Computed values

formula, space group, case, method, remark, result, experiment
rhombohedral graphite (C), R-3m, "Se substituting for C, 1 in 50", DFT (r2SCAN), -, calculated largest energy gap near the Fermi level 0.428 eV; calculated HOMO-LUMO energy gap ΔE_HL 0.428 eV, "undoped C (diamond, Fd-3m): band gap = 5.5 eV (bulk)"
TiCl3, C2/c, "neutral Cl vacancy (site 3 of 3), 32-atom cell", HSE06+D3(BJ), -, calculated largest energy gap near the Fermi level 0.907 eV; calculated HOMO-LUMO energy gap ΔE_HL 0.907 eV; total spin magnetic moment of the cell 9 μB; largest on-site spin moment 1.215 μB, -
tetragonal Cs3RbBr4, "I4/mmm, tetragonal", "neutral native Rb interstitial (Rb_i), supercell of 32 atoms", HSE06+SOC, "doubtful: the cells may be in different spin or electronic states, so their differences needn't come from the stated change", calculated largest energy gap near the Fermi level 4.900 eV, -
tetragonal In3GaN4, "I-42m, tetragonal", -, hybrid DFT (HSE06), -, calculated largest energy gap near the Fermi level 0.980 eV; calculated HOMO-LUMO energy gap ΔE_HL 0.980 eV, -
monoclinic ScIn4N5, "Cm, monoclinic", "neutral native N interstitial (N_i), supercell of 30 atoms", DD-r2SCANH, doubtful, calculated largest energy gap near the Fermi level 0.881 eV, -
orthorhombic Cd6Hg2PS7, "Amm2, orthorhombic", dopants close together, LC-ωPBE, "doubtful: the moment doesn't fit the electron count, so bands are partly filled on this k-mesh", calculated largest energy gap near the Fermi level 1.976 eV; calculated HOMO-LUMO energy gap ΔE_HL 0.000 eV; total spin magnetic moment of the cell 1 μB; largest on-site spin moment 0.234 μB, -
tetragonal strontium orthostannate, "P42/ncm, tetragonal", "Y substituting for Sr (Y_Sr), 1-in-8 replacement", DFT (r2SCAN), -, calculated largest energy gap near the Fermi level 3.116 eV; calculated HOMO-LUMO energy gap ΔE_HL 0.000 eV, "undoped Sr2SnO4 (Cmce): optical gap = 4.6 eV (roughly, at an unstated temperature, by optical absorption)"
monoclinic MgSn2ZnO4, "Pm, monoclinic", "N substituting for O (N_O) (site 1 of 4), 1-in-16 replacement", HSE06+D3(BJ), -, calculated largest energy gap near the Fermi level 1.638 eV; calculated HOMO-LUMO energy gap ΔE_HL 0.449 eV; total spin magnetic moment of the cell 1 μB; largest on-site spin moment 0.331 μB, -
FeSi-type ruthenium monosilicide, -, -, AM05, -, calculated largest energy gap near the Fermi level 0.220 eV; calculated HOMO-LUMO energy gap ΔE_HL 0.220 eV, band gap = 0.26 eV (electrical transport)
orthorhombic Sc5AlN6, "Pmmm, orthorhombic", -, mBEEF, -, calculated largest energy gap near the Fermi level 0.696 eV; calculated HOMO-LUMO energy gap ΔE_HL 0.696 eV, -
Cd2SnO4, Pbam, "Zr substituting for Sn, 1 in 4", TPSSh, -, calculated largest energy gap near the Fermi level 1.763 eV; calculated HOMO-LUMO energy gap ΔE_HL 1.763 eV, -
calcium titanate-type magnesium aluminate, -, "Na substituting for Al (Na_Al), with 25% sodium", MS1, -, calculated largest energy gap near the Fermi level 4.359 eV; calculated HOMO-LUMO energy gap ΔE_HL 0.000 eV, -